Compound & Space group & System & Functional & Remark & Result & experiment \\
\hline
orthorhombic thallium indium sulfide TlInS & Cmcm, orthorhombic & -2.4% isotropic strain within the (001) plane & DFT-r2SCAN & - & longest S bond length in the first coordination shell 2.578 Å; out-of-plane strain normal to (001) 0.158 % & - \\
triclinic yttrium scandium tungsten oxide YSc5WO12 & P1, triclinic & -1% isotropic strain within the (001) plane & DFT-PBEsol & - & lowest q = 0 optical phonon frequency ν_opt (minus sign if imaginary) 128.2 1/cm; orientationally averaged electronic relative permittivity εr,∞ 5.162; static refractive index n(0) averaged over directions 2.272 & - \\
orthorhombic intermetallic FeAl2 & Fddd, orthorhombic & - & r2SCAN+rVV10 & - & mean atomic volume 12.5 Å³/atom & - \\
AgAlS2 & P3m1 & -0.5% biaxial strain in the (10-10) plane & PET-OMAD-S (machine-learned potential) & - & E_strain 0.460 meV per atom; average in-plane stress (tensile positive) -0.837 GPa & - \\
monoclinic yttrium scandium germanide YScGe2 & Pm, monoclinic & - & vdW-DF2 & - & near-Fermi-level density of states (DOS, window half-width ≈ 0.4 eV) 0.608 states/eV per atom; mixing energy relative to ScGe and YGe in the Cmcm structure 27.39 meV per atom & - \\
tetragonal beryllium zinc telluride BeZn3Te4 & I-42m, tetragonal & +2% isotropic strain within the (001) plane & DFT-PBEsol & - & static εr 11.1 & - \\
hexagonal titanium tantalum aluminum carbide TiTa2AlC2 & P63/mmc, hexagonal & at the lattice parameters of TiMo2AlC2 & DFT-r2SCAN & - & mean nearest-neighbour (NN) spacing 2.235 Å; average distance from the Ta site to its 3 nearest neighbors 2.122 Å & - \\
orthorhombic SrZrSi2O7 & Cmcm, orthorhombic & - & rigid-ion Morse (force field) & - & lowest q = 0 optical phonon frequency ν_opt (minus sign if imaginary) 67.95 1/cm & - \\
orthorhombic cesium gold bromide Cs3Au2Br & Immm, orthorhombic & pressure: 4 GPa & DFT (LDA) & - & mean atomic volume 32.7 Å³/atom & - \\
rhombohedral platinum cobalt oxide PtCoO2 & R-3m, rhombohedral & shear strain of +0.75% between the [0001] and [11-20] directions & r2SCAN+SOC & - & calculated band gap Eg 0.00 eV & unstrained PtCoO2 (delafossite 3R, R-3m): band gap 0 eV (metallic, no gap) \\
rhombohedral intermetallic Ru2CoAl4 & R-3m, rhombohedral & - & DFT-PBEsol & - & near-Fermi-level density of states (DOS, window half-width ≈ 0.2 eV) 0.507 states/eV per atom; Voigt–Reuss–Hill shear modulus 65.47 GPa; modulus of elasticity (Hill average) 173.7 GPa; elastic tensor component C11 272.4 GPa; elastic tensor component C12 126.0 GPa; elastic tensor component C13 108.1 GPa & - \\
CaB2GeO6 & R-3 & - & DFT-PBEsol & - & Voigt–Reuss–Hill shear modulus 71.04 GPa; modulus of elasticity (Hill average) 181.8 GPa; elastic tensor component C11 322.6 GPa; elastic tensor component C12 96.30 GPa; elastic tensor component C13 80.02 GPa & - \\
monoclinic Ba4PI4Br & C2/m, monoclinic & - & DFT (LDA) & - & effective mass of electrons 0.48 m₀ & - \\
AsNO & Cc & - & DFT-HSE06 & - & calculated band gap Eg 4.11 eV & - \\
triclinic manganese hafnium fluoride MnHfF6 & P-1, triclinic & - & DFT-HSE06 & doubtful & effective mass of electrons 0.61 m₀ & - \\
Ca2Nb2O7 & Cmc21 & - & r2SCAN+rVV10 & - & harmonic mean of the directional hole effective masses 1.919 m₀ & - \\